HSE06 predicts that CuAu₃Ag₂In₄Sn₂ [Fmm2] has a calculated band gap E_g of 0.00 eV.
PBEsol gives Ba₂SiO₄ [P2₁/m] (-2.4% biaxial strain in the (100) plane) an atomic volume of 17.1 Å3/atom. In experiments on unstrained Ba2SiO4 (Pnma), the volume is 15.84 Å³/atom (diffraction).
SevenNet-l3i5 (machine-learned potential) gives TaNbPdSe₆ [Cm] (remark: doubtful: it includes the strain energy of another functional's geometry) a formation energy of -0.69 eV/atom.
PBEsol predicts that Sn₄CGe₃ [P3m1] (+5.4% shear strain between [0001] and [1-100]) has an average DOS within approximately ±0.2 eV of the Fermi level of 0.271 states/eV per atom, an energy relative to the unstrained structure of 5.628 meV atom⁻¹ and a τ_shear of 1.327 GPa.
MACE-MPA-0 (machine-learned potential) predicts that Mo4NiGaS8 [F-43m] (on the lattice of Cr4NiGaS8) has a B_0 of 121 GPa.
rigid-ion Morse (force field) predicts that cubic BaTiO₃ (-2.4% biaxial strain in the (001) plane, other dimensions held) has an energy relative to the unstrained structure of 17.96 meV atom⁻¹ and an average in-plane stress (σ_xx + σ_yy)/2 (tensile > 0) of -9.989 GPa.
PBEsol gives SrMnIn3 [Pm-3m] a highest spin moment of any atom of 2.323 Bohr magnetons.
TPSSh gives C8H6O2 [P21/c] a calculated direct band gap of 3.537 eV.
PBEsol predicts that Fe₄Ni [I4/m] has an atomic volume of 11.1 Å3/atom.
mBJ predicts that V2MoO8 [Cmm2] has an electron effective mass m* of 1.32 m0.
r²SCAN predicts that ordered TaSn₀.₅Si₁.₅C₃ [P1] (on the lattice of Ge2SnSi3C6) has an average DOS within approximately ±0.4 eV of the Fermi level of 0.248 states/eV per atom.
LDA gives Cs₂SnCl₃Br [I4mm] an atomic volume of 35.4 Å3/atom.